Computed values

crystal	symmetry	case	method	remark	result	experiment
Fe21Hf2C6	Fm-3m, no. 225	-	PBE	-	highest spin moment of any atom 2.480 μB	-
InGaAs2	Aem2	-1.5% uniaxial strain along [001]	PBE0	-	calculated smallest valence-to-conduction band gap at the same k-point 1.444 eV	unstrained Ga0.5In0.5As (alloy, F-43m): band gap = 0.75 eV
MoTi3S8	P-6m2, no. 187	-	TPSS	doubtful: it includes the strain energy of another functional's geometry	formation enthalpy -1.08 eV/atom	-
Au3Be4Cd	R3, no. 146	-	MACE-MPA-0 (machine-learned potential)	-	lowest zone-centre optic mode frequency (negative when imaginary) 67.77 cm-1	-
BiMgLi2	P4/mmm, no. 123	-	PBE	-	unit-cell edge length a 4.395 Å; c 4.398 Å; density 4.831 g/cm³; average nearest-neighbor distance ⟨dNN⟩ 3.108 Å	-
TaGaP	P-62m	-	WC	-	average DOS within approximately ±0.2 eV of the Fermi level 0.461 states/eV per atom	-
gallium monophosphide (GaP)	-	-	MS2	-	calculated smallest valence-to-conduction band gap at the same k-point 2.266 eV	smallest direct gap = 2.78 eV (298 K, at zone centre)
zinc-blende FeO	F-43m	-	LDA	not the ground state	magnetic moment per atom 1.91 μB/atom	-
ordered NiSi0.25Ge0.75	Pm, no. 6	under biaxial strain of +3% in the (010) plane, other dimensions fixed	PBE	-	average nearest-neighbor distance ⟨dNN⟩ 2.375 Å; shortest Si–X distance (X in the first shell) 2.309 Å; distance from Si to its farthest first-shell neighbor 2.504 Å	-
cadmium diphosphide (CdP2)	I4_122, no. 98	+1.5% [110]/[001] shear strain	PBEsol	-	CBM effective mass 0.29 m₀	-
sinoite (disilicon dinitride oxide)	-	-2% uniaxial deformation along [100]	PET-OMat-S (machine-learned potential)	-	volume per atom 12.0 Å3/atom	unstrained Si2N2O (Cmc21): volume = 11.81 Å³/atom (diffraction)
Cu7AuO4	C2/m, no. 12	-	PBE+D4	doubtful: it includes the strain energy of another functional's geometry	formation enthalpy -0.25 eV/atom	-
zeta-niobia	-	-0.8% uniaxial deformation along [010]	r2SCAN	-	volume per atom 12.0 Å3/atom	unstrained Nb2O5 (C2/c): volume = 11.91 Å³/atom (diffraction)
ordered W0.5Mo0.5S2	P-6m2, no. 187	+3% equibiaxial strain in (0001)	PBE+D3(BJ)	-	volume per atom 18.2 Å3/atom	-
Al4Bi3GaO12	R3, no. 146	-	SevenNet-l3i5 (machine-learned potential)	-	formation enthalpy -2.10 eV/atom	-
spinel magnesium thioaluminate	-	-0.5% equibiaxial strain in (001)	PBEsol	-	density 2.623 g/cm³; average nearest-neighbor distance ⟨dNN⟩ 2.410 Å; shortest Al–X distance (X in the first shell) 2.419 Å; distance from Al to its farthest first-shell neighbor 2.430 Å; lattice strain perpendicular to the (001) planes 0.664 %	-
wurtzite magnesium telluride	-	-	PBEsol	-	harmonic mean of the directional hole effective masses 0.439 m₀	-
ScGaN2	P4/mmm	-	LDA	-	volume per atom 10.2 Å3/atom	-
germanium(II) sulfide (GeS)	-	free-standing 2D crystal, under an in-plane biaxial strain of +1%	PBEsol	doubtful: it relaxed to a cell whose proportions differ from the given one's by over 8%	calculated smallest valence-to-conduction band gap at the same k-point 1.451 eV	-
aluminium antimonate (AlSbO4)	P3_121, no. 152	P = 1.5 GPa	WC	-	calculated smallest valence-to-conduction band gap at the same k-point 2.636 eV	-
lead zirconium oxide (PbZrO3)	Pm-3m, no. 221	P = 5 GPa	PET-MAD-S 1.6 (machine-learned potential)	-	longitudinal wave velocity of the polycrystalline aggregate 6.146 km s⁻¹; vt (polycrystal) 3.312 km s⁻¹; Debye characteristic temperature from elastic data 457.0 K	-
alpha-quartz germanium oxide	P3_221, no. 154	-	r2SCAN+D3(BJ)	doubtful: it includes the strain energy of another functional's geometry	formation enthalpy -1.74 eV/atom	formation enthalpy = -550 kJ/mol (298 K, thermochemical tables)
cesium tribromocuprate(II) (CsCuBr3)	C222_1, no. 20	-	MACE-MPA-0 (machine-learned potential)	-	volume per atom 34.5 Å3/atom	volume = 30.98 Å³/atom (diffraction)
2H-SiC	P63mc	-	PBE0	-	calculated VBM–CBM gap 3.92 eV	band gap = 3.3 eV (2H, 298 K, indirect, approximate)
SbTaS4	Cm	-	PBE+D3(BJ)	-	volume per atom 21.4 Å3/atom	-
GaInSc4N6	Pm, no. 6	-	PBEsol	-	Debye characteristic temperature from elastic data 680.2 K	-
ordered Mg0.75Zn0.25O	R-3m, no. 166	-	PBEsol	-	formation enthalpy -2.46 eV/atom	-
CoRuV2Si2	Pmn2_1, no. 31	+2.4% [010]/[001] shear strain	CHGNet 0.3.0 (machine-learned potential)	-	energy relative to the unstrained structure 0.645 meV per atom; shear component of the stress tensor 0.635 GPa	-
Cr3KO8	C2/m, no. 12	under uniaxial strain of +2% in the [001] direction, other dimensions fixed	PBEsol	-	average nearest-neighbor distance ⟨dNN⟩ 1.766 Å; shortest Cr–X distance (X in the first shell) 1.608 Å; distance from Cr to its farthest first-shell neighbor 1.924 Å	-
low quartz (silicon(IV) oxide)	-	-	PBE+D3(BJ)	-	calculated VBM–CBM gap 5.70 eV	band gap = 9.0 eV (quartz, approximate)
ordered Ge0.5Si0.5O2	Cmmm, no. 65	+2% uniaxial deformation along [100]	GW (G0W0 from PBE)	-	calculated VBM–CBM gap 4.93 eV	-
CuPd2Mn	Fm-3m, no. 225	-	PBEsol	doubtful	average Fermi velocity 6.107 10⁵ m/s	-